First-principles data

Q: What does LDA give for hexagonal rhenium diboride (space group P6_3/mmc)?
A: The volume is 8.8 Å³/atom.
Measurements on it find a volume of 9.08 Å³/atom (diffraction).

Task: estimate the HSE06@PBE result for tetragonal AlGaN2 (space group P4/mmm) (at 10 GPa).
Answer: calculated smallest direct gap 3.823 eV

Task: estimate the r²SCAN result for cubic IrMo3 (space group Pm-3n) (on the lattice of Nb3Ir).
Answer: lowest optical phonon at the zone centre (negative if imaginary) 64.60 cm⁻¹

Task: estimate the GGA-PBE result for rocksalt sodium iodide.
Answer: mean electron mass 0.27 m_e